DFT-LDA gives Ta2O5 (tantalum(V) oxide) [Pbam, orthorhombic] (+1.2% biaxial strain in the (010) plane) a calculated E_gap of 2.87 eV. When unstrained Ta2O5 (phase not stated) is measured, the band gap is 4.2 eV (300 K).

MACE-MPA-0+D3(BJ) (machine-learned potential) predicts that ordered Sn0.2Si0.8C [R3m, rhombohedral] (+3% biaxial strain in the (0001) plane) has an atomic volume of 12.0 A^3/atom.

DFT (PBE) gives Ge2N2O [Cmc21] an atomic volume of 14.4 A^3/atom. Experiment gives it a volume of 13.68 Å³/atom (diffraction).

DFT (PBEsol) gives rhombohedral perovskite mercury titanate [R-3c, rhombohedral] (+1% uniaxial strain along [1-100]) an electron effective mass m* of 0.42 m_e.

DFT (PBEsol) predicts that Sc2Pd2Pb [P4/mbm] has a formation energy from the elements of -0.78 eV per atom.

PBE+D3(BJ) gives ordered InSe0.5S0.5 [Pm, monoclinic] (-1.2% biaxial strain in the (001) plane) an atomic volume of 27.4 A^3/atom.

r2SCAN+D3(BJ) predicts that ZnCdMgS3 [P3m1, trigonal] (-1.2% biaxial strain in the (0001) plane) has a harmonic mean of the directional hole effective masses of 0.575 m_e.

rev-vdW-DF2 gives Sc2Ge2Te5 [P-3m1, trigonal] a unit cell dimension a of 4.168 angstrom, a lattice parameter c of 17.07 angstrom, a D_calc of 5.648 g/cm3, an avg. NN distance r_NN of 2.915 angstrom, a shortest Sc–neighbor distance in the first coordination shell of 2.843 angstrom and a maximum distance from Sc to its first-shell neighbors of 3.065 angstrom.

SevenNet-0 (machine-learned potential) predicts that Mn2LiS4 [Fd-3m, cubic] (-0.75% uniaxial strain along [110]) has an atomic volume of 17.0 A^3/atom.

DFT (PBEsol) predicts that Cs2PtC2 [P-3m1] (remark: doubtful) has a harmonic mean of the directional hole effective masses of 0.358 m_e.

DFT (r2SCAN) predicts that Ga2AlSb3 [C2/m] (+1% biaxial strain in the (001) plane) has a unit cell dimension a of 6.045 angstrom, a b of 5.756 angstrom, a lattice parameter c of 8.138 angstrom, a D_calc of 6.274 g/cm3, an avg. NN distance r_NN of 2.878 angstrom and a shortest Sb–neighbor distance in the first coordination shell of 2.878 angstrom.

PBE+D3(BJ) predicts that BiMgLi2 [P4/mmm, tetragonal] has a DOS near E_F (about ±0.2 eV) of 0.239 states/eV per atom and an average Fermi velocity of 8.394 10⁵ m/s.